Simulation summary

LiRu$_3$Al$_4$ [Pmmm, No. 47] by r²SCAN -> ΔH$_f$ -0.64 eV per atom
TiGeSb [P4/nmm, No. 129], pH: 14 by a Pourbaix diagram (r²SCAN, with tabulated energies of ions and oxides) -> aqueous decomposition free energy ΔG$_{pbx}$ at 0 V and pH 14 1.29 eV per atom, fraction of atoms, not counting oxygen and hydrogen, that pass into solution or the gas phase at pH 14 and a potential of 0 V 33 %, V(O-containing solid products)/V(parent) at pH 14, E = 0 V 0.6
Bi$_2$In$_3$S$_7$ [C2/m, No. 12] by HSE06 with spin-orbit coupling -> minimum direct gap minus fundamental gap from HSE06 with spin-orbit coupling 0.19 eV, E$_g$(HSE06) − E$_g$(HSE06+SOC) 0.33 eV
Ba2InNbO6 [Fm-3m] by HSE -> minimum direct CB1–CB2 splitting near the CBM (HSE06, up to 5 eV) 0.00 eV
pyrite-type nickel diphosphide by r²SCAN -> bulk modulus 157 GPa
KMo$_3$Te$_3$ [P6$_3$/m, No. 176] by r²SCAN+rVV10 -> D$_{calc}$ 6.38 g cm⁻³, energy above the convex hull of competing phases -78 meV atom⁻¹, cohesive energy (E$_{coh}$) 4.35 eV per atom
α-molybdenum(V) chloride [C2/m, No. 12] by r²SCAN+U+rVV10 -> mean atomic volume 25.1 Å³ per atom; vs experiment: volume 25.90 Å³/atom (diffraction)
Ca$_2$BeP$_2$ (021) surface [Cmc2$_1$, No. 36] by r²SCAN (remark: may be polar) -> surface energy σ 0.97 J m-2